wurtzite BP, uniaxially strained by -1.6% along [0001] by PET-OMAD-S+D3(BJ) (machine-learned potential) → directionally averaged lattice thermal conductivity κL at 300 K 524.1 W m-1 K-1, κL perpendicular to c at 300 K 559.3 W m-1 K-1, phonon thermal conductivity along the c-axis at 300 K 453.7 W m-1 K-1, directionally averaged lattice thermal conductivity at 300 K without isotope scattering 575.7 W m-1 K-1; vs experiment: unstrained BP (F-43m): thermal conductivity = 490 W/(m K) (295 K, time-domain thermoreflectance), thermal conductivity = 350 W/(m K) (300 K)
monoclinic Mg₂TiGeO₆ (space group C2/m, monoclinic) by r²SCAN+D3(BJ)-ATM → harmonic mean of the directional hole effective masses 1.013 m₀
Ti2Rh2Co3Ni (space group Fmmm), +2.4% uniaxial strain along [001], other dimensions held by PBEsol → computed VBM–CBM gap 0.00 eV
tetragonal CoAgSn₄ (space group P4/mmm, tetragonal) by HSE06 → bulk modulus B 68 GPa